DFT results

MnPdGa2 (P4/mmm) by WC (remark: not the ground state) -> average DOS within approximately ±0.2 eV of the Fermi level 0.437 states/eV per atom, mean carrier speed at the Fermi energy 4.308 10⁵ m/s, spin polarization P close to the Fermi level -35.83 %, highest spin moment of any atom 2.161 μB, magnetocrystalline anisotropy energy E_MCA (positive favors an easy axis) 0.136 meV per atom, K_MCA (> 0 for an easy axis) 1.602 MJ/m³
C22H8NiO6S12 (P2_1/c), at 3 GPa by rVV10 (remark: doubtful: the cell isn't fully relaxed) -> atomic volume 12.5 Å^3/atom; vs lab value: C22H8NiO6S12 (P21/c) at ambient pressure: volume = 14.38 Å³/atom (290 K, diffraction)
H4CrNBr3 (P6_3) by HSE06 -> magnetization M 0.44 Bohr magnetons per atom
ordered Zr0.5Ti0.5C (P-3m1) by PBEsol+DMFT -> largest local d moment surviving at long times in the paramagnet 0.062 μB, largest instantaneous d-electron local moment 1.479 μB, quasi-particle mass in units of the bare band mass 1.023
Hf5Fe4Au (P4/mmm) by optB86b-vdW -> average DOS within approximately ±0.2 eV of the Fermi level 0.549 states/eV per atom
Ca2PbO4 (I4/mmm) by PBEsol -> orientationally averaged effective hole mass (harmonic average) 1.304 m_0
IrCo6 (R-3m) by SevenNet-l3i5 (machine-learned potential) -> ΔH_f 0.04 eV/atom
Mg2CdZnTe4 (Cm), -1.5% uniaxial strain along [001] by HSE06 -> atomic volume 32.7 Å^3/atom